First-principles data

We ran GGA-PBEsol on L10 iron platinum (under uniaxial strain of +1% in the [100] direction) and found that its density of electronic states g(E) within roughly 0.2 eV on either side of the Fermi level is 0.650 states/eV per atom, its mean Fermi velocity ⟨v_F⟩ is 5.101 10⁵ m/s, its spin polarization ratio near the Fermi energy is -36.19 %, its largest local magnetic moment (spin contribution) is 2.903 μB, its energy relative to the unstrained structure is 1.617 meV atom⁻¹ and its axial stress under uniaxial loading (tensile positive) is 3.407 GPa. Experiment gives FePt (P4/mmm) an ordered moment of 2.8 μB (for Fe, by neutron diffraction, on a bulk sample). We ran HSE03 on ScAu4In (Cmmm) and found that its density of electronic states g(E) within roughly 0.2 eV on either side of the Fermi level is 0.280 states/eV per atom. When CuHfPdPt (Pmmm) is calculated with GGA-PBEsol, the density of electronic states g(E) within roughly 0.2 eV on either side of the Fermi level is 0.793 states/eV per atom, the mean Fermi velocity ⟨v_F⟩ is 3.020 10⁵ m/s, the Hill shear modulus is 44.36 GPa, the polycrystalline Young's modulus (Hill) is 123.8 GPa, the orientationally averaged unscreened plasma frequency is 4.178 eV and the mean ρ_0 × λ over crystal directions is 11.46 10⁻¹⁶ Ω m². We ran GGA-PBEsol on GaMg4Pd (I422) and found that its density of electronic states g(E) within roughly 0.2 eV on either side of the Fermi level is 0.331 states/eV per atom. We ran vdW-DF-cx on MoWAu8 (Cmmm) and found that its density of electronic states g(E) within roughly 0.2 eV on either side of the Fermi level is 0.504 states/eV per atom. When 1T-germanium ditelluride is calculated with HSE, the density of electronic states g(E) within roughly 0.2 eV on either side of the Fermi level is 0.558 states/eV per atom and the mean Fermi velocity ⟨v_F⟩ is 10.43 10⁵ m/s. When Au2CrO2 (P-3m1) (on the lattice of Ag2CrO2) is calculated with PBEsol+U (remark: doubtful), the density of electronic states g(E) within roughly 0.2 eV on either side of the Fermi level is 0.331 states/eV per atom. When Ag2AuSr (R3m) is calculated with rMS-RPBEl, the density of electronic states g(E) within roughly 0.2 eV on either side of the Fermi level is 0.342 states/eV per atom and the mean Fermi velocity ⟨v_F⟩ is 7.772 10⁵ m/s. We ran r²SCAN+SOC on CaIrSn (P4/nmm) ((001) biaxial strain, ε = +3%) and found that its density of electronic states g(E) within roughly 0.2 eV on either side of the Fermi level is 0.568 states/eV per atom, its energy relative to the unstrained structure is 19.89 meV atom⁻¹ and its average in-plane stress (σ_xx + σ_yy)/2 (tensile > 0) is 4.392 GPa. We ran GGA-PBEsol on cerium dicarbide (I4/mmm) and found that its density of electronic states g(E) within roughly 0.2 eV on either side of the Fermi level is 1.353 states/eV per atom and its mean Fermi velocity ⟨v_F⟩ is 1.934 10⁵ m/s. We ran HSE on AgGa2La (R-3m) and found that its density of electronic states g(E) within roughly 0.2 eV on either side of the Fermi level is 0.378 states/eV per atom and its mean Fermi velocity ⟨v_F⟩ is 6.855 10⁵ m/s. We ran HISS+SOC on Al2Hf2Ni3Pd (P-4m2) and found that its density of electronic states g(E) within roughly 0.2 eV on either side of the Fermi level is 0.439 states/eV per atom.